First-principles data

Mg₁₂Cd₄Se₁₅ (space group I4̄3m) / r2SCAN / volume 26 Å³/atom
bismuth trioxide (space group Fd3̄m) / HSE06 / calculated band-gap energy 3.8 eV; vs measured: Bi2O3 (P21/c): band gap = 2.8 eV (approximate)
Ga₈B₇N₇Cl₂₄ (space group P1) / r2SCAN / volume 24 Å³/atom
Nb₄SiC₃ (101̄2) surface (space group P6₃/mmc) / r2SCAN / surface energy per unit area 2.2 J/m2
CsLi₂TaSi₄O₁₂ (space group C2) / HSE06 / calculated minimum direct energy gap 6.35 eV
Y5N4F2 (space group P-3m1) / r2SCAN+rVV10 / volume 14 Å³/atom
CaCdBe(SO₄)F₄ (space group I4̄m2) / r2SCAN / volume 12 Å³/atom
TlAcTe₂ (space group R3̄m) / r2SCAN+rVV10 / shear elastic modulus 17 GPa / modulus of elasticity in tension 43 GPa
TaMo₇PdAu₃ (space group C2/m) / r2SCAN / bulk modulus 220 GPa
Y₂NiSi₃ (space group Fddd) / r2SCAN / enthalpy of formation -0.9 eV/atom
Li13Pd10H13 (space group Pmmm) / r2SCAN / magnetic moment 0.0 Bohr magnetons per atom
Ti3P-type Nb3Si (space group P42/n) / r2SCAN / enthalpy of formation -0.5 eV/atom
cubic antiperovskite Ba₃BiN / r2SCAN / magnetic moment 0.0 Bohr magnetons per atom
osmium disilicide (space group C2/m) / r2SCAN / volume 14 Å³/atom
CsPmTe2 (space group R-3m) / HSE06 (remark: 4f levels left out) / calculated minimum direct energy gap 2.67 eV / bandgap calculated with spin–orbit coupling (SOC) 1.59 eV
CsPd3PtTe2 (space group Amm2) / r2SCAN / volume 25 Å³/atom
Y2ThNi2 (space group C2/m) / r2SCAN / shear elastic modulus 25 GPa / modulus of elasticity in tension 68 GPa
Na₂CuAl₃Si₃ (space group Imm2) / r2SCAN / enthalpy of formation -0.1 eV/atom
Pb2Zr11N10 (space group R-3m) / r2SCAN / calculated density 7.98 g/cm³ / ΔE vs. competing phases 30 meV per atom / cohesive energy per atom 6.75 eV/atom / DOS(EF) 0.24 per eV per atom
CaMoO4 (space group Ia-3d) / r2SCAN+U / calculated band-gap energy 4.5 eV; vs measured: CaMoO4 (I41/a): band gap = 3.87 eV (powder, optical band gap)
ordered Mg₀.₂₅Hg₀.₅Zn₀.₂₅Te (space group I4̄2m) / r2SCAN+rVV10 / calculated density 6.37 g/cm³ / ΔE vs. competing phases 14 meV per atom / cohesive energy per atom 2.31 eV/atom
ZrVZn₄ (space group F4̄3m) / r2SCAN / magnetic moment 0.5 Bohr magnetons per atom
LiCr₄Tc(CO)₂₀(C₂HNF₂)₃(CN)F₂ (space group P1) / r2SCAN+rVV10 (remark: the magnetic order is undecided) / magnetic moment 0.1 Bohr magnetons per atom
WMo6Be6B8 (space group P63/m), interstitial H / r2SCAN / E_bind (single H interstitial) -1.74 eV / partial atomic volume of a single added H atom 2.8 Å³ / change in total magnetization of the cell upon insertion of one H atom 0.00 μB
CsIr₂B₂ (001) surface (space group I4/mmm) / r2SCAN+rVV10 / work function 1.6 eV
BePtBr₆ (210) surface (space group Ibam) / r2SCAN / surface energy per unit area 0.0 J/m2
KSc₂Hf₃B₈O₂ (space group P6̄m2) / r2SCAN / shear elastic modulus 146 GPa / modulus of elasticity in tension 349 GPa
Ge2MoO6 (space group C2/c), (11-1) surface / r2SCAN+U / IP 6.5 eV
L12 ZrAl3 (space group Pm-3m) / r2SCAN / bulk modulus 111 GPa
Li₂Al₂W₃TeO₁₆ (space group Cmm2) / r2SCAN / bulk modulus 178 GPa
Co₃ZnB₂ (213̄0) surface (space group P6/mmm), spin-paired calculation / r2SCAN / surface energy per unit area 2.1 J/m2
BaPb₂TeSe₂ (space group P3̄m1) / r2SCAN+rVV10 / enthalpy of formation -1.2 eV/atom